According to PBEsol, SrMg2Ti2O7 (Cm) (Cm order with 50% unlike pairs) (remark: doubtful: it relaxed to a cell whose proportions differ from the given one's by over 8%) has a ΔEf of -2.9 eV per atom.

At the rVV10 level, cubic As1 F6 Li1 Rb2 (Fm-3m, #225) shows a calculated direct gap Eg,dir of 4.859 eV.

According to HSEsol, Nb3Ni2 (P63/mmc) (+1.12% shear strain between [11-20] and [0001]) has a calculated band gap Eg of 0.0 eV.

According to TPSS, tetragonal Al2 La1 Lu1 O6 (P4/mmm, #123) (at 6 GPa) has a conduction-band effective mass of 0.47 m_0.

At the r2SCAN level, tetragonal Ba2 Ge1 Zn7 (P-4m2, #115) (on the lattice of Ba2Zn7Cd) shows a calculated band gap Eg of 0.0 eV.

At the r2SCAN+rVV10 level, trigonal As1 B2 In2 Sb3 (P3m1, #156) shows a ρ of 5.912 g/cm3, a mean distance to the closest neighbouring atom of 2.362 Å, an a of 4.016 Å, a c lattice constant of 13.90 Å and an average distance from the Sb site to its first coordination shell of 2.403 Å.

According to rev-vdW-DF2, h-BN (P63/mmc) (-2.4% uniaxial strain along [1-100]) has a volume per atom of 9 Å3/atom. Experimentally, unstrained BN (P63/mmc) has a volume of 9.04 Å³/atom (diffraction).

At the PET-MAD-S 1.6 (machine-learned potential) level, rhombohedral ordered Sn1.5Ge0.5Pb5 (R3m, #160) shows a bulk modulus of 35 GPa.

According to PET-OMat-S (machine-learned potential), rhombohedral Hg1 In1 P1 S1 (R3m, #160) (on the lattice of HgInPSe) has a GH of 23.24 GPa, an E_VRH of 57.92 GPa, a C11 of 69.67 GPa, a C12 of 19.78 GPa, a C13 of 18.92 GPa and a C33 of 89.79 GPa.

At the MACE-MPA-0 (machine-learned potential) level, ZrPd2CoSi4 (Pm) (remark: doubtful: it relaxed to a cell whose proportions differ from the given one's by over 8%) shows a lowest zone-center optical phonon frequency (negative if imaginary) of 71.46 cm-1.

At the MACE-MPA-0 (machine-learned potential) level, tetragonal Al5 Ir1 Ti4 (P4/mmm, #123) (remark: without LO-TO splitting) shows a highest-frequency Γ mode without LO–TO splitting of 338 cm-1.

At the PBEsol level, monoclinic O2 Si1 (P2_1, #4) shows a length of lattice vector b of 8.337 Å, a c lattice constant of 5.088 Å, a ρ of 2.157 g/cm3, a mean distance to the closest neighbouring atom of 1.615 Å and a lattice angle β of the conventional cell of 119.4 deg. As measured, O2 Si1 (phase not stated) has a density of 2.65 g/cm³ (crystalline).